Computed values

Formula, Symmetry, Case, Theory, Calculated Eg [eV], observed
trigonal TiSnO₃, "P3̄1m, trigonal", start: r²SCAN, GW (G₀W₀@r2SCAN), 4.04, "TiSnO3 (R-3): band gap = 1.82 eV (powder, diffuse reflectance)"